NbTaZr2Hf2N6 (space group Amm2); r2SCAN+SOC; average DOS within approximately ±0.4 eV of the Fermi level 0.318 states/eV per atom
GeSi2N4 (space group P21/m), (010) surface, 5.9 Å film; PBE0@PBE; theoretical E_gap 3.6 eV
α-Mg3Sb2, neutral Cu interstitial defect (Cu_i), 30-atom cell, Sb-rich growth conditions; PBEsol (remark: doubtful: it includes the strain energy of another functional's geometry); formation energy E_f 0.7 eV
YCI (space group C2/m), isolated sheet, 2-layer; LDA; workfunction 4.6 eV
cubic AlAs; B3PW91; theoretical E_gap 2.8 eV [experiment: band gap = 2.16 eV]
β-Sn, (110) face, 6.3 Å slab; PBE; surface formation energy 0.6 J/m^2 [experiment: Sn (I41/amd): mean surface energy = 0.68 J/m² (at the melting point)]
Zr2HfN3 (space group I4/mmm), neutral N-site vacancy (VN) (next to 1 Hf and 5 Zr), 30-atom host supercell; PBEsol; average DOS within approximately ±0.4 eV of the Fermi level 0.331 states/eV per atom
Bi2O2Se (space group I4/mmm); PBEsol; V/N 18 Å³/atom [experiment: volume = 18.49 Å³/atom (diffraction)]
W4S5Se3 (space group P3m1); HSE06@PBE; theoretical largest eigenvalue gap in the neighborhood of the Fermi level 1.196 eV; theoretical highest occupied to lowest unoccupied eigenvalue gap 1.196 eV
LiSbSeS (space group Cc); PBE (remark: doubtful: it includes the strain energy of another functional's geometry); mixing energy relative to LiSbS2 and LiSbSe2 in the C2/c structure 0.996 meV/atom
SnSi3O8 (space group Cmmm), neutral H interstitial defect (H_i), relative to the pure elements, supercell of 24 atoms; r2SCAN; formation energy E_f 3.7 eV
Ca4F6BrCl (space group Pm); PET-MAD-S 1.6 (machine-learned potential); enthalpy of formation -3.8 eV per atom
Bi2Na2S3Te (space group Cm), (010) face, 6.3 Å slab; PBE; electron affinity χ 4.1 eV
rock-salt TiN, (001) face, 14.9 Å slab; PET-OMat-S (machine-learned potential); surface formation energy 1.1 J/m^2
AlAgCl4 (space group C2/m), isolated sheet, 4-layer; HSE06@PBE; theoretical E_gap 4.5 eV
ZnSe (space group P4/nmm); HSE06; theoretical E_gap 2.6 eV [experiment: ZnSe (F-43m): band gap = 2.7 eV (p-type)]